Computed values

Calculations on Al substituting for Si (site 12 of 14) in GeSi7 in R3m (1 in 42) with DFT-PBEsol (remark: doubtful) yield an energy of substitution of 0.79 eV. Calculations on an iridium-on-cobalt substitution (Ir_Co) (next to 4 Sc and 4 Zr) in Sc2ZrCo3 in #164 (1-in-18 replacement) with DFT-r2SCAN yield an electronic DOS in a window of about ±0.4 eV centered on the Fermi energy of 0.394 states/eV per atom, a spin polarization near the Fermi level of 35.30 %, a net spin magnetization integrated over the cell of 8.287 μB and a max. atomic spin moment m_s of 1.229 μB. With OFR2, we obtain for Hf4MoWSi4 in #83 a mean atomic volume of 16.3 Å^3/atom. With DFT-PBEsol, we obtain for a neutral aluminum vacancy (V_Al) (site 2 of 2) in CaAg6Al6 in #12 (26-atom supercell) an electronic DOS in a window of about ±0.4 eV centered on the Fermi energy of 0.319 states/eV per atom. Calculations on a two-dimensional crystal of SnPt2O6 in #12 (1 layer thick) with HISS+SOC yield an E_vac − E_VBM of 9.00 eV. As measured, ZnV2O4 (I41/amd) has an ordered moment of 0.65 μB (for V, 1.8 K, neutron powder diffraction). Calculations on ZnV2O4 in #141 with SOGGA (remark: not the ground state) yield an electronic DOS in a window of about ±0.4 eV centered on the Fermi energy of 0.651 states/eV per atom, a spin polarization near the Fermi level of 76.77 % and a max. atomic spin moment m_s of 1.747 μB. Calculations on a CaMgGa2Al(100) slab in #119 (8.5 Å thick film) with DFT-PBEsol yield a workfunction of 3.82 eV. Calculations on a neutral aluminum vacancy (V_Al) (next to 3 P and 1 Sb) in Al2PSb in #160 (relative to the pure elements, supercell of 72 atoms) with DFT-r2SCAN (remark: doubtful) yield a formation energy E_f of 3.36 eV. Calculations on LiMn3S4F2 in P-3m1 with rVV10 yield a lattice constant a of 3.430 Å and a c lattice constant of 15.81 Å. With DFT-HSE06, we obtain for NaPrO2 in #141 a calculated bandgap of 1.87 eV. With DFT-r2SCAN, we obtain for a boron-on-carbon substitution (B_C) (site 2 of 4) in NaC4N3 in #2 (12.5% B doping) a calculated energy of the lowest unoccupied state relative to the highest occupied state of 0.000 eV. Calculations on a neutral palladium antisite on the gallium site (Pd_Ga) in Y2Pd2Ga in #127 (relative to the pure elements, supercell of 30 atoms) with DFT-HSE06 (remark: doubtful: it includes the strain energy of another functional's geometry) yield a formation energy E_f of -0.23 eV. With DFT-r2SCAN, we obtain for SrCF in #12 a calculated E_g^dir of 4.142 eV. With DFT-PBEsol, we obtain for a Ti3Co2Au3(10-10) slab in #189 (5.9 Å thick film) an electronic DOS in a window of about ±0.2 eV centered on the Fermi energy of 1.090 states/eV per atom. With DFT-HSE06, we obtain for a neutral bismuth self-interstitial (Bi_i) in Mg2RhBiO6 in #146 (40-atom supercell) (remark: doubtful: the k-mesh, or the interpolation on it, may be too coarse) a calculated width of the largest electronic gap close to E_F of 1.268 eV. With DFT-PBEsol, we obtain for an Y6Bi3TeSe2(010) slab in #12 (6.4 Å thick film) an electronic DOS in a window of about ±0.2 eV centered on the Fermi energy of 0.464 states/eV per atom. With r²SCAN+SOC, we obtain for a vanadium-on-niobium substitution in Ti4Nb4Rh in #139 (1-in-12 replacement) an electronic DOS in a window of about ±0.4 eV centered on the Fermi energy of 1.294 states/eV per atom. With DFT-HSE06, we obtain for a (10-10)-oriented film of La6GaSn2 (~7 Å thick, indexed on the ordered crystal's axes, outermost La replaced by Sc) a workfunction of 3.24 eV. Calculations on the (10-11) surface of YAlSi2 in P-3m1 (16.9 Å film) with r²SCAN+SOC yield a workfunction of 4.29 eV. Calculations on In substituting for Cr (site 1 of 2) in Cr3C2 in Cmcm (1 in 18) with MACE-MPA-0 (machine-learned potential) yield an energy of substitution of 4.37 eV. With r²SCAN+rVV10, we obtain for BaNi2Ga2 in #139 a mean atomic volume of 18.9 Å^3/atom. Calculations on a Zr2Co3Al(10-10) slab in #194 (13.1 Å thick film) with DFT (LDA) yield an electronic DOS in a window of about ±0.2 eV centered on the Fermi energy of 0.982 states/eV per atom. Calculations on a UBi2(001) slab in #129 (8.8 Å thick film) with DFT-r2SCAN (remark: not the ground state) yield a workfunction of 4.31 eV. With DFT-PBEsol, we obtain for a tungsten-on-tantalum substitution (W_Ta) in L12 TaCo3 in #221 (1-in-8 replacement) an electronic DOS in a window of about ±0.4 eV centered on the Fermi energy of 1.027 states/eV per atom.